Computed values

When SnSiO4 in P2 is calculated with PET-MAD-S 1.6+D3(BJ) (machine-learned potential), the cell volume per atom is 15 Å^3/atom. We ran DFT (PBEsol) on In4Ga3PAs6 in R3m, No. 160 (-1.5% axial strain in the [0001] direction) and found that its cell volume per atom is 26 Å^3/atom. We ran PBE+D3(BJ) on ordered In0.5Al0.5BN2 in P3m1, No. 156 and found that its cell volume per atom is 11 Å^3/atom. When MgZnO2 in Cm (+2.4% uniaxial strain along [010]) is calculated with SevenNet-0 (machine-learned potential), the cell volume per atom is 12 Å^3/atom. When boron nitride in P-6m2, No. 187 is calculated with rVV10, the cell volume per atom is 9 Å^3/atom. In the lab, BN (F-43m) shows a volume of 5.91 Å³/atom (diffraction). When NaPd4Sb2 in R-3m, No. 166 is calculated with DFT (r2SCAN), the cell volume per atom is 20 Å^3/atom. When Au4AgIn2Sn in Pmm2 (-0.75% uniaxial strain along [100]) is calculated with PET-OMAD-S (machine-learned potential), the cell volume per atom is 20 Å^3/atom. We ran DFT (PBEsol) on eta-AuSn4 in Ccce, No. 68 (biaxial ε_∥ = +1.5%, (010) plane) and found that its cell volume per atom is 25 Å^3/atom. Experimentally, unstrained AuSn4 (Aea2) has a volume of 24.84 Å³/atom (diffraction). We ran DFT (PBEsol) on Hf2NbO6 in P-3m1, No. 164 (biaxial ε_∥ = +3%, (0001) plane) and found that its cell volume per atom is 11 Å^3/atom. When InGa3Al2As6 in P3m1, No. 156 is calculated with GFN1-xTB (tight binding), the cell volume per atom is 23 Å^3/atom. When zinc-blende cadmium oxide (biaxial ε_∥ = -1.5%, (001) plane) is calculated with LAK, the cell volume per atom is 17 Å^3/atom. When unstrained CdO (Fm-3m) is measured, the volume is 12.94 Å³/atom (diffraction). We ran DFT (PBEsol) on platinum and found that its cell volume per atom is 15 Å^3/atom. Experimentally, it has a volume of 15.09 Å³/atom (diffraction). We ran PET-OMAD-S (machine-learned potential) on cubic perovskite rubidium cadmium chloride and found that its cell volume per atom is 28 Å^3/atom. Experimentally, RbCdCl3 (Pnma) has a volume of 26.90 Å³/atom (diffraction). We ran PET-OMAD-S+D3(BJ) (machine-learned potential) on ordered W0.75Mo0.25Se2 in Pmm2, No. 25 (biaxial ε_∥ = +1.5%, (010) plane) and found that its cell volume per atom is 19 Å^3/atom. We ran PET-MAD-S 1.6 (machine-learned potential) on LiNiH2 in P4/mmm, No. 123 (external pressure of 10 GPa) and found that its cell volume per atom is 6 Å^3/atom. When K2TeBrF6 in Fm-3m, No. 225 (external pressure of 2 GPa) is calculated with DFT (r2SCAN), the cell volume per atom is 21 Å^3/atom. We ran PBE+U on KAlVO4 in Cm and found that its cell volume per atom is 17 Å^3/atom. When InScN2 in P-4m2 (+1% biaxial strain in the (001) plane) is calculated with DFT (PBEsol), the cell volume per atom is 15 Å^3/atom. We ran r2SCAN+D3(BJ) on Nb4S5Se3 in P3m1 (+3% biaxial strain in the (0001) plane) and found that its cell volume per atom is 21 Å^3/atom. When cubic cesium lead iodide is calculated with PET-OMAD-S+D3(BJ) (machine-learned potential), the cell volume per atom is 46 Å^3/atom. In the lab, CsPbI3 (Pnma) shows a volume of 47.46 Å³/atom (295 K, diffraction). We ran PBE+D3(BJ) on WMoS4 in P-6m2 (+1.5% biaxial strain in the (0001) plane) and found that its cell volume per atom is 18 Å^3/atom. When ordered Cd0.25Zn0.75O in Cm, No. 8 is calculated with DFT (PBE), the cell volume per atom is 13 Å^3/atom. When Mg2ZnO3 in P-3m1, No. 164 is calculated with DFT (r2SCAN), the cell volume per atom is 9 Å^3/atom. When ordered Ba0.5Sr0.5Cd2As2 in P-3m1, No. 164 (external pressure of 0.5 GPa) is calculated with DFT (r2SCAN), the cell volume per atom is 27 Å^3/atom.